When the (111) surface of ThNiGe2 [Cmcm] (no spin) is calculated with r2SCAN, the work function is 4.02 eV.
When Gd2MgBe2Si2O10 [P21/c] is calculated with an estimate of Ce³⁺'s light (r²SCAN+U ΔSCF and a learned potential's force constants, scaled to measurement), the estimated energy of Ce³⁺'s 5d-4f emission is 3.16 eV.
We ran r2SCAN on Sc<sub>3</sub>HfCu<sub>8</sub> [#123] and found that its shear modulus is 48 GPa and its Young's modulus is 127 GPa.
We ran r2SCAN on Hf3Os4Sn [P4/mmm] and found that its net moment is 0.00 μB per atom.
We ran r2SCAN on Ag2CuTaTe4 [P-42m] and found that its density is 6.51 g/cm³, its energy above competing phases is -6 meV/atom and its cohesive energy is 3.62 eV/atom.
We ran r2SCAN on RuSi2 [I4/mmm] and found that its energy of formation is -0.25 eV per atom. Experimentally, RuSi2 (phase not stated) has a formation enthalpy of -16 kcal/mol (298 K).
When Al2SnSi2O8 [P-3] is calculated with r2SCAN, the energy of formation is -2.82 eV per atom.
When Sc<sub>2</sub>Fe<sub>3</sub>Co [#215] is calculated with r2SCAN, the shear modulus is 72 GPa and the Young's modulus is 181 GPa.
When NaLiCdTe2 [Cmc21] is calculated with HSE06, the calculated least direct gap is 2.13 eV.
When the (31-1) surface of SrCu2O2 [C2/m] is calculated with r2SCAN, the surface energy is 0.55 J/m².
When TlSr2MoReTcO12 [C2/c] is calculated with r2SCAN, the energy of formation is -2.22 eV per atom.
We ran r2SCAN on the (0 0 1) facet of NbNiSi [#62] (non-spin-polarized) and found that its surface energy is 2.88 J/m².
We ran r²SCAN+rVV10 on the (0 1 0) facet of Li<sub>2</sub>CdSiTe<sub>4</sub> [#31] and found that its ionization potential is 5.46 eV.
When KNaPb<sub>4</sub>Bi<sub>2</sub>Se<sub>4</sub>S<sub>4</sub> [#10] is calculated with r2SCAN, the volume is 28.1 Å³ per atom.
When NaLiSiB<sub>3</sub> [#164] is calculated with r²SCAN+rVV10, the elongation of the equilibrium shape is 1, the flatness of the equilibrium shape is 3.07 and the share of the equilibrium shape on its main form of face is 56 %.
We ran r2SCAN on Na3SrNb4O12 [Im-3] and found that its bulk modulus is 145 GPa.